When CsScCdF6 (space group P312) is calculated with r2SCANh, the volume is 20.4 Å³/atom.
When 1T-TiSe₂ ([11̄00], [0001] shear strain component = +1.5%) is calculated with HSE06+D3(BJ), the theoretical band gap is 0.00 eV. In experiments on unstrained TiSe2 (1T, normal state (1x1x1), P-3m1), the band gap is 0.08 eV (300 K, ARPES).
We ran DFT-r2SCAN on tetragonal Al₂Ru₃Mo (space group P4/mmm, #123) (fixed MoRu₃Si₂ cell) and found that its mean distance to the nearest neighbour is 2.556 Å and its mean distance from the Al site to its 8 nearest neighbours is 2.544 Å.
We ran DFT-PBEsol on tetragonal GaAgO₂ (space group I4̄2d, #122) and found that its lowest optical phonon at the zone centre (negative if imaginary) is 33.58 cm⁻¹.
We ran r2SCAN50 on tetragonal Cd₅STe₄ (space group I4̄m2, #119) and found that its theoretical band gap is 3.74 eV.
We ran DFT-r2SCAN on tetragonal Ru₂TaSi (space group P4/mmm, #123) (fixed WRu₂Si cell) and found that its density of states within about 0.2 eV of the Fermi level is 0.674 states/eV per atom, its mean Fermi velocity is 5.033 10⁵ m/s, its Drude plasma energy (mean over directions) is 6.579 eV, its Drude plasma energy (in the basal plane) is 7.459 eV, its Drude plasma energy (along c) is 4.310 eV and its resistivity times mean free path, ρλ (mean over directions) is 7.252 10⁻¹⁶ Ω m².
When trigonal ZrGeS₃Te (space group P3m1, #156) is calculated with DFT (LDA), the density of states within about 0.2 eV of the Fermi level is 0.231 states/eV per atom.
We ran DFT-HSE06 on orthorhombic MnTe (space group Cmc2₁, #36) (biaxially strained by +2.4% in the (100) plane) and found that its volume is 33.3 Å³/atom. In the lab, unstrained MnTe (P63/mmc) shows a volume of 25.25 Å³/atom (diffraction).
We ran r2SCAN+SOC on rhombohedral Ga₂In₃As₂Sb₃ (space group R3m, #160) and found that its volume is 30.0 Å³/atom.
When monoclinic Ca₃LiTlO₄ (space group Cm, #8) is calculated with DFT (LDA), the mean electron mass is 0.99 m_e.
We ran DFT-r2SCAN on tetragonal Au₄K₆BrCl (space group I4/mmm, #139) and found that its hole mass (harmonic mean over directions) is 0.252 m_e.
We ran DFT-HSE06 on Zr2NiPb (space group P21/m) and found that its density of states within about 0.2 eV of the Fermi level is 0.646 states/eV per atom.